First-principles data

YGa2AlN4 (space group Pm, #6) was studied in rMS-RPBEl, where its mean atomic volume equals 13 Å³ per atom.
In experiments on unstrained As (R-3m), the volume is 21.33 Å³/atom (78 K, diffraction). gray As (space group R-3m) (-1% uniaxial strain along [11-20]) was studied in LDA, where its mean atomic volume equals 20 Å³ per atom.
Within PBEsol+DMFT, Co7Cu (space group Fm-3m) is found to have a calculated VBM–CBM gap of 0.0 eV.
Within PBEsol, Sn2GeSi5 (space group Cmm2) is found to have a bulk elastic modulus of 73 GPa.
Within HSEsol, Cd3TeS2 (space group C2, #5) is found to have a calculated VBM–CBM gap of 1.3 eV.
BaSrCdB2O6 (space group Cm, #8) was studied in vdW-DF-C09, where its electron effective mass equals 0.45 m0.
SrCuGa (space group P63/mmc, #194) was studied in BEEF-vdW, where its calculated VBM–CBM gap equals 0.0 eV.
Ca4PBiBr2 (space group P2/m, #10) was studied in r2SCAN+SOC, where its mean atomic volume equals 30 Å³ per atom.